Calculated properties

Compound, Symmetry, System, experimental value, Functional, Remark, Result
Y3Sc3Zn2N2, R-3m, 1 + 1 superlattice, -, PET-MAD-S 1.6 (machine-learned potential), -, G_VRH 67.11 GPa; Young's modulus (Voigt–Reuss–Hill average) 159.8 GPa; VRH Poisson's ratio 0.190; aggregate compressional wave velocity V_P 5.985 km/s; shear sound speed (polycrystalline) 3.701 km/s; Debye temperature from elastic wave velocities 455.5 K
TaVMo₂Mn₂Ge₂, P4̄m2, superlattice with 2/2 periodicity, -, TM, doubtful, net magnetization 0.5 μB per atom
MgCo₂In, P4/mmm, -, -, DFT (PBEsol), -, average DOS within approximately ±0.4 eV of the Fermi level 1.345 states/eV per atom
scheelite-type BaWO₄, I4₁/a, -, -, SevenNet-l3i5 (machine-learned potential), -, mean atomic volume 18 Å³ per atom
MgCu2SnSe2S2, P2, 1 + 1 superlattice, -, MACE-MPA-0 (machine-learned potential), -, G_VRH 19.89 GPa; Young's modulus (Voigt–Reuss–Hill average) 53.24 GPa; maximum phonon frequency at Γ (simulation cell) 312.9 1/cm; VRH Poisson's ratio 0.338; aggregate compressional wave velocity V_P 4.266 km/s; shear sound speed (polycrystalline) 2.109 km/s
Y₂Co₃Ru₃Ni₄, P6/mmm, superlattice with 1/1 periodicity, -, PET-OMat-S (machine-learned potential), -, G_VRH 64.88 GPa; Young's modulus (Voigt–Reuss–Hill average) 170.5 GPa; elastic stiffness coefficient c11 237.2 GPa; elastic stiffness coefficient c12 127.9 GPa; elastic stiffness coefficient c13 93.40 GPa; elastic stiffness coefficient c33 268.2 GPa
L21 FeCo₂Al, -, -, -, DFT (PBEsol), -, theoretical band-gap energy 0.0 eV
Cr6SnGe, P-6m2, 1 + 1 superlattice, -, r2SCAN meta-GGA, -, mean atomic volume 13 Å³ per atom
CuAgSc2S4, I-4, 1 + 1 superlattice, -, HSE06 hybrid DFT, -, absorption edge at α = 10 μm⁻¹ 3.323 eV; reflectance at 589 nm 18.73 %; real refractive index (589 nm) 2.526; extinction coefficient k at 589 nm 0.000; real refractive index (193 nm) 1.997; extinction coefficient k at 193 nm 1.285
cubic BaZrO₃, -, -, "band gap = 5.1 eV (powder, UV-vis diffuse reflectance)", optB88-vdW, -, theoretical band-gap energy 3.1 eV
CoFeAl₄, P4/mmm, -, -, DFT-LDA, -, average DOS within approximately ±0.4 eV of the Fermi level 0.440 states/eV per atom; spin polarization ratio near the Fermi energy -5.91 %; maximum site-projected spin moment 0.207 μB
zinc-blende CdSe, F-43m, -, CdSe (P63mc): bulk modulus = 55 GPa, CHGNet 0.3.0 (machine-learned potential), -, K_0 50 GPa